Computed values

In2GaPAs2 (P3m1), on the lattice of In2GaPSb2 by HSE06 => calculated bandgap energy 0.00 eV
ordered Sn0.25Ge0.125Si0.625 (P-42m) by PBEsol (remark: doubtful: the gap is so narrow that the bands may be crossed or inverted) => calculated bandgap energy 0.14 eV
orthorhombic Ag2SO4 by GW (G₀W₀@r²SCAN) => calculated bandgap energy 3.13 eV [experiment: optical gap 3.86 eV (at room temperature, by diffuse reflectance, on a polycrystalline sample)]
Ag2SnSeTe2 (Cmc21) by HISS => calculated bandgap energy 0.97 eV
ordered CaAl0.5Ga0.5TaO5 (C2) by PBEsol => calculated bandgap energy 3.82 eV
LiTiRhPb (F-43m) by evGW0@r²SCAN => calculated bandgap energy 1.46 eV
MgY2Rh2 (Immm), at 1.5 GPa by HSE06 => calculated bandgap energy 0.00 eV
WTi2SiC4 (P3m1) by HSEsol => calculated bandgap energy 0.00 eV
PbTa2O6 (C2/m) by PBEsol => calculated bandgap energy 2.90 eV
NbWMoFe (Imm2) by HSE06 => calculated bandgap energy 0.00 eV
Co2In3 (P-3m1) by AM05+SOC => calculated bandgap energy 0.00 eV
TaAu (P4/nmm), on the lattice of TaPt by SCAN => calculated bandgap energy 0.00 eV
MgSc2O4 (Fd-3m) by DD-r²SCANH => calculated bandgap energy 6.82 eV
CaPd2SiAs (I4mm) by TM => calculated bandgap energy 0.00 eV
Hf2IrPtCu2Al2 (P-4m2) by PBEsol => calculated bandgap energy 0.00 eV
LiHfIrGe (F-43m) by r2SCAN => calculated bandgap energy 1.44 eV
ScGaZnO4 (R3m) by HSE06 => calculated bandgap energy 4.21 eV
Pb2SnSSe2 (I4mm) by LAK => calculated bandgap energy 0.49 eV
ordered AlP0.25As0.5Sb0.25 (R3m), pressure: 3 GPa by PBEsol => calculated bandgap energy 0.21 eV
CaNiLiGa (R3m) by HSE06 => calculated bandgap energy 0.00 eV
Ti2HfCN2 (Imm2), cell parameters taken from Ti2NbCN2 by HSE06 => calculated bandgap energy 0.00 eV
GaOF (R3m), pressure: 6 GPa by rVV10 => calculated bandgap energy 2.90 eV
Ta2NbWRu2 (Cmmm), +3% strain along [001], no Poisson relaxation by r2SCAN => calculated bandgap energy 0.00 eV
LaYNiCu (Amm2) by LDA => calculated bandgap energy 0.00 eV